* TaBiC₂ (space group P3m1, #156): optB88-vdW mean density of states in a window of roughly ±0.4 eV centred on EF 0.335 states/eV per atom
* W2In2BC (space group Amm2): PBEsol lattice constant a 2.980 angstrom, unit-cell parameter b 3.020 angstrom, c 19.35 angstrom, ρ_calc 11.83 g/cm^3, mean NN distance 2.333 angstrom
* ZrTiS4 (space group P-4m2): HSE06+D3(BJ) calculated band-gap energy 1.06 eV
* rhombohedral LaAlO3 (space group R-3c), +1% uniaxial strain along [0001]: PBEsol frequency of the lowest Γ-point optical mode (negative values denote imaginary frequencies) -38.44 cm^-1, mean clamped-ion dielectric constant 4.757 [experiment: unstrained LaAlO3 (perovskite, R-3c): electronic permittivity = 4.51 (single crystal, FTIR reflectivity with factorized TO-LO fit)]